{"formula": "TaReSe₄", "sg": "P6̄m2", "xc": "revTPSS", "mean density of states in a window of roughly ±0.2 eV centred on E_F [states/eV per atom]": 0.762}
{"formula": "antiperovskite Fe₃NiN", "xc": "SevenNet-l3i5 (machine-learned potential)", "E_form [eV per atom]": -0.11}
{"formula": "CoPtNi₂", "sg": "P2/m", "xc": "PBE", "total magnetic moment per atom [Bohr magnetons per atom]": 0.84}
{"formula": "VBr2", "sg": "P-3m1", "case": "on the lattice of VI2", "xc": "PBE+D3(BJ)", "average electron effective mass [m_0]": 1.34}
{"formula": "PbSnHfTiO₆", "sg": "F4̄3m", "xc": "SCAN", "average electron effective mass [m_0]": 0.27}
{"formula": "NaScO₂", "sg": "I4₁/amd", "case": "6 GPa", "xc": "PBEsol", "remark": "doubtful", "low-frequency dielectric constant": 26.1}
{"formula": "CsYOS", "sg": "Pmm2", "xc": "HSE06@PBE", "calculated minimum direct band gap [eV]": 2.395}
{"formula": "FeAsS", "sg": "P21/c", "case": "-2.25% biaxial strain in the (001) plane", "xc": "PBEsol", "average electron effective mass [m_0]": 2.13}
{"formula": "Sn₂SiGeO₈", "sg": "Pmmm", "case": "+2% (001) biaxial strain", "xc": "PBEsol", "calculated minimum direct band gap [eV]": 0.717}
{"formula": "awaruite (FeNi₃)", "xc": "WC", "total magnetic moment per atom [Bohr magnetons per atom]": 1.20, "measured": "saturation moment per atom 1.183 μB (magnetic induction)"}
{"formula": "TaNbO5", "sg": "Cmcm", "case": "at 4 GPa", "xc": "PBEsol", "mean atomic volume [A^3/atom]": 18.1}
{"formula": "MgZnSn₂O₆", "sg": "R3", "xc": "PBEsol", "polycrystalline shear modulus in the Voigt-Reuss-Hill approximation [GPa]": 63.47, "E_Hill [GPa]": 167.6, "C11 [GPa]": 289.2, "C12 [GPa]": 135.8, "C13 [GPa]": 89.61}
{"formula": "Ta2VC3", "sg": "P-6", "xc": "vdW-DF-cx", "bulk modulus K [GPa]": 263}
{"formula": "AuCuSn₂", "sg": "R3̄", "case": "+1% (0001) biaxial strain", "xc": "PET-MAD-S 1.6 (machine-learned potential)", "mean atomic volume [A^3/atom]": 21.1}
{"formula": "ErHgSn", "sg": "F4̄3m", "xc": "PBEsol", "calculated density [g/cm³]": 10.07, "nearest-neighbor distance averaged over all atoms [angstrom]": 2.964, "cell length a [angstrom]": 6.846, "average nearest-neighbor distance at the 8-coordinate Hg site [angstrom]": 2.964}
{"formula": "InGa₂P₃", "sg": "I4̄m2", "xc": "PBEsol", "bulk modulus K [GPa]": 78}